[SCAN] ordered Ge0.25Si0.75 (space group Cm), +2% uniaxial strain along [001]: computed E_gap = 0.54 eV
[PBEsol] zinc-blende cadmium telluride, -1.5% biaxial strain in the (001) plane: atomic volume = 33.9 A^3/atom; vs measured: unstrained CdTe (F-43m): volume 34.01 Å³/atom (diffraction)